Experimentally, BaN2 (C2/c) has a volume of 18.39 Å³/atom (295 K, diffraction). At the DFT (r2SCAN) level, monoclinic BaN₂ (C2/c) shows a cell volume per atom of 18.5 Å^3/atom.
According to r2SCAN+SOC, cubic IrPt₇ (Fm3̄m) has a cell volume per atom of 15.2 Å^3/atom.
In the lab, La2ZnTiO6 (P21/c) shows a volume of 12.33 Å³/atom (diffraction). At the hybrid DFT (HSE06) level, La2ZnTiO6 (R-3) shows a cell volume per atom of 12.2 Å^3/atom.
According to DFT (r2SCAN), orthorhombic Ba₂PdCu (Amm2) has a cell volume per atom of 31.6 Å^3/atom.